* Ag2ZnSi2 [C2/m, monoclinic]: r2SCAN volume 17.9 Å^3/atom
* RhCo3Ag3Cu [P-4m2, tetragonal], (110) biaxial strain, ε = -1.5%: PBEsol volume 13.1 Å^3/atom
* CsRbCu2H4 [F-43m]: PET-OMat-S (machine-learned potential) volume 15.8 Å^3/atom
* Mg3Cu2In2 [R-3m, rhombohedral]: BEEF-vdW volume 20.1 Å^3/atom
* Ca3Ni7SiGe [R-3m, rhombohedral], ordered, space group R-3m, 0% unlike pairs: PBEsol volume 14.5 Å^3/atom
* HfTiSi4 [F222, orthorhombic], (001) biaxial strain, ε = -1.2%: PBEsol volume 14.5 Å^3/atom
* RbMgCrBr6 [P312, trigonal]: PET-OMat-S (machine-learned potential) volume 34.6 Å^3/atom
* Pb2CdSnS4 [P4mm, tetragonal], (001) biaxial strain, ε = +1.5%: r2SCAN volume 25.5 Å^3/atom
* α-hexacelsian (barium aluminosilicate): rigid-ion Morse (force field) volume 14.3 Å^3/atom [experiment: BaAl2Si2O8 (P21/c): volume = 14.35 Å³/atom (diffraction)]
* Heusler TiRu2Si: LAK volume 13.7 Å^3/atom
* CuO2F [C2221, orthorhombic]: PBEsol volume 10.4 Å^3/atom
* MgSc2Te4 [Ama2, orthorhombic]: PBEsol volume 35.2 Å^3/atom
* Mo6Co7 mu phase: HSE06 volume 13.1 Å^3/atom [experiment: volume = 12.90 Å³/atom (diffraction)]
* FeCoSe3 [Cmc21, orthorhombic]: SevenNet-l3i5 (machine-learned potential) volume 16.0 Å^3/atom
* Pd2Pt6In [Imm2, orthorhombic], (100) biaxial strain, ε = +2.25%: r2SCAN volume 15.7 Å^3/atom
* Mg2Hg3Te5 [I-4m2, tetragonal]: PET-OMat-S+D3(BJ) (machine-learned potential) volume 34.2 Å^3/atom